Task: estimate the MS2 result for perovskite KNiF₃.
Answer: mean atomic volume 12.9 Å^3/atom

Q: What does r²SCAN+D4 give for defect chalcopyrite CdGa2S4 (space group I-4)?
A: The mean atomic volume is 22.4 Å^3/atom.
Experiment gives it a volume of 22.37 Å³/atom (diffraction).

Q: What does r²SCAN0 give for Fe₃Al₂Si₄ (space group Cmcm)?
A: The mean atomic volume is 12.6 Å^3/atom.
In the lab, it shows a volume of 12.81 Å³/atom (293 K, diffraction).

Task: estimate the AM05 result for C14 TaMn₂.
Answer: mean atomic volume 12.6 Å^3/atom
As measured, it has a volume of 13.26 Å³/atom (diffraction).